Simulation summary

MnGeN2 in P6_3/mmc, keeping the CoGeN2 lattice by PET-OMat-S (machine-learned potential) → lowest Γ-point phonon frequency excluding acoustic modes (imaginary reported as negative) 58.95 cm⁻¹
Na2Hg2TeSe in C2/m by r²SCAN → orientationally averaged effective hole mass (harmonic average) 0.462 m₀, highest Γ-point phonon frequency of the simulation cell 221.5 cm⁻¹, ΔE_mix vs. C2/m NaHgSe and C2/m NaHgTe 4.761 meV/atom
Y6AlGaSe4 in C2/m, +0.5% equibiaxial strain in (001) by PBEsol → atomic volume 23.9 A^3/atom
SnZnS2 in P6_3mc by optB88-vdW → CBM effective mass 0.33 m₀
TlCdAsCl6 in P312 by r²SCAN → lowest Γ-point phonon frequency excluding acoustic modes (imaginary reported as negative) 28.30 cm⁻¹, mean clamped-ion dielectric constant 3.658, long-wavelength refractive index n_∞ averaged over polarisation directions 1.913, signed birefringence (n_ε − n_ω) -0.071
RhIr2Al3 in P4/mmm by LDA → density of states within about 0.2 eV of the Fermi energy 0.227 states/eV per atom
Na2In3BrCl4 in C2/m by PBEsol → theoretical bandgap 1.72 eV
KMg2Cd2P3 in R-3m, on the lattice of KMg2Cd2As3 by HISS → theoretical bandgap 1.56 eV
BaSrPdAg in Amm2, +1% biaxial strain in the (001) plane by r²SCAN → longest Sr bond length in the first coordination shell 3.512 Å, strain perpendicular to the (001) plane -0.974 %
Mn2AlGe in I4mm, uniaxial strain ∥ [110]: -1% by r²SCAN → Fermi velocity averaged over the Fermi surface 2.125 10⁵ m/s, E_strained − E_unstrained 1.106 meV/atom, applied uniaxial stress (σ > 0 for tension) -2.630 GPa
CaZnPH in R-3m by rev-vdW-DF2 → stiffness matrix element C13 27.42 GPa, stiffness matrix element C33 108.5 GPa, stiffness matrix element C44 45.26 GPa, ν_VRH 0.198, longitudinal sound speed in the polycrystalline material 6.022 km/s, speed of sound (shear waves, polycrystal) 3.696 km/s
ZrN in P-62m by PBEsol → atomic volume 12.9 A^3/atom; vs experiment: ZrN (Fm-3m): volume = 11.99 Å³/atom (diffraction)
B1 InSe, under biaxial strain of +2.25% in the (001) plane, other dimensions fixed by PBEsol+SOC → lowest Γ-point phonon frequency excluding acoustic modes (imaginary reported as negative) 71.58 cm⁻¹
Ca2AuZn3 in Cm by PET-OMat-S (machine-learned potential) → G_Hill 20.03 GPa, isotropic Young's modulus in the Voigt–Reuss–Hill (VRH) scheme 52.41 GPa, ν_VRH 0.308, longitudinal sound speed in the polycrystalline material 3.455 km/s, speed of sound (shear waves, polycrystal) 1.819 km/s, Debye temperature from elastic wave velocities 217.3 K
KNaO in P4/nmm by HSE06 → theoretical minimum direct band gap 3.834 eV
SiAsN in P213 by rev-vdW-DF2 → CBM effective mass 0.28 m₀
Hf2GaN in P6_3/mmc, uniaxial strain ∥ [1-100]: +0.5% by PBEsol → atomic volume 15.2 A^3/atom
AuSnSb in P3m1, at a pressure of 6 GPa by HSE06 → theoretical bandgap 0.00 eV
SrCdAgSn2 in I-4m2 by WC → ΔE_f -0.40 eV/atom
Cd2Hg2ZnS5 in R3m by PBEsol → lowest Γ-point phonon frequency excluding acoustic modes (imaginary reported as negative) 21.57 cm⁻¹, orientation-averaged phonon thermal conductivity at 300 K 1.751 W/m·K, lattice thermal conductivity κ_⊥ (normal to c) at 300 K 2.122 W/m·K, average κ_L at 300 K (isotopically pure) 1.775 W/m·K
ordered Mg0.25Zn0.75O in R3m by r²SCAN → theoretical minimum direct band gap 1.565 eV; vs experiment: Mg0.25Zn0.75O (alloy, wurtzite, P63mc): band gap = 3.8 eV (film, 300 K, optical absorption)
Ba3La4O9 in R3 by r²SCAN → CBM effective mass 0.65 m₀
Cd2VO4 in C2/m by HSE12 → speed of sound (shear waves, polycrystal) 2.611 km/s, Debye temperature from elastic wave velocities 371.4 K
Ru4NiPdAl4 in Amm2 by HSE06 → theoretical bandgap 0.00 eV
Ta3Mo5 in Im-3m, on the lattice of V3Mo5 by PBEsol → theoretical bandgap 0.00 eV
L12 Pt3In, uniaxial strain ∥ [111]: +2.25% by r²SCAN → theoretical bandgap 0.00 eV; vs experiment: unstrained Pt3In (Cu3Au type, Pm-3m): band gap = 0 eV (a metal, no gap)
MoPt2 in Immm, uniaxial strain ∥ [010]: -3% by r²SCAN → lowest Γ-point phonon frequency excluding acoustic modes (imaginary reported as negative) 114.5 cm⁻¹
BaSiSe3 in C2/m by HSE06 → ΔE_f -1.28 eV/atom
HfNb2N in P4/nmm, under biaxial strain of +3% in the (001) plane, other dimensions fixed by HSE06 → E_strained − E_unstrained 35.40 meV/atom, avg. in-plane stress (+ = tension) 11.76 GPa
IrNi2MgB in P4/mmm, keeping the IrNi2InB lattice by OFR2 → magnetic moment 0.00 Bohr magnetons per atom
Ba2Rh in Fm-3m by r²SCAN (remark: without LO-TO splitting) → highest optical phonon frequency at Γ 84 cm⁻¹
MgNi2Ga in P4/mmm, keeping the MgPd2Ga lattice by HISS (remark: doubtful: it relaxed to a cell whose proportions differ from the given one's by over 8%) → magnetic moment 0.32 Bohr magnetons per atom